DFT results

When monoclinic Na₃Co₂O₅ (P2₁/m, no. 11) is calculated with r²SCAN+U (remark: the magnetic order is undecided), the largest atomic magnetic moment is 0.75 μ_B, the saturation magnetization is 0.12 T and the energy gain of the FM state over the most stable alternative spin configuration is 0.0 meV per magnetic atom.
When CaCl2F8 (P4/mcc) is calculated with r2SCAN, the mass density is 2.53 g/cc, the ΔE vs. competing phases is 44 meV atom⁻¹ and the atomisation energy per atom is 2.67 eV atom⁻¹.
We ran r2SCAN on MgAgAs-type YAuPb and found that its atomic volume is 26 Å^3/atom. When it is measured, the volume is 25.39 Å³/atom (diffraction).
We ran HSE06 on orthorhombic CsY₂F₇ (Cmmm, no. 65) and found that its theoretical bandgap energy is 8.8 eV.
We ran HSE06 on tetragonal LiLuW₂O₈ (I-4, no. 82) and found that its theoretical bandgap energy is 5.2 eV.
When Tl2PbSnS4 (I-42m) is calculated with r²SCAN+rVV10, the theoretical minimum direct energy gap is 1.29 eV.
When tetragonal LiRhPtAs (P4/nmm, no. 129) is calculated with r2SCAN, the theoretical bandgap energy is 0.0 eV.
We ran RPBE on tetragonal BeMnO₂ (P-4m2, no. 115) (compare: mixture) and found that its V_RPBE is 9.63 Å^3/atom, its RPBE enthalpy of formation ΔH_f at 0 K is -1.872 eV atom⁻¹ and its largest atomic magnetic moment calculated with the RPBE functional is 3.55 μ_B.
When Pb3FeSb8O24 (P-31m) is calculated with r²SCAN+U+rVV10 (remark: the magnetic order is undecided), the magnetic moment per atom is 0.1 Bohr magnetons per atom.
When monoclinic GdThC₂Br (Cm, no. 8) is calculated with r²SCAN+rVV10, the mass density is 8.21 g/cc, the ΔE vs. competing phases is 47 meV atom⁻¹, the atomisation energy per atom is 6.42 eV atom⁻¹ and the total density of states (TDOS) at E_F is 0.36 per eV per atom.
We ran HSE06 on cubic Cs₂MgHgF₆ (Fm-3m, no. 225) and found that its heat of formation is -2.7 eV atom⁻¹.
When LiPtAs (P4/nmm) is calculated with r2SCAN, the mass density is 9.31 g/cc, the atomisation energy per atom is 3.90 eV atom⁻¹ and the total density of states (TDOS) at E_F is 0.52 per eV per atom.
When IrSeI (P3m1) is calculated with HSE06, the theoretical minimum direct energy gap is 1.55 eV.
When monoclinic NiMoO(PO₄) (C2/c, no. 15) is calculated with r²SCAN+U, the heat of formation is -2.1 eV atom⁻¹.
We ran PBE on orthorhombic CdAuI₃ (Fddd, no. 70) and found that its mass density is 2.05 g/cc, its ΔE vs. competing phases is 18 meV atom⁻¹ and its atomisation energy per atom is 1.93 eV atom⁻¹.
We ran GW (G0W0 from r²SCAN) on orthorhombic Si₃O₅F₂ (Ama2, no. 40) (start: r²SCAN) and found that its theoretical bandgap energy is 10.6 eV.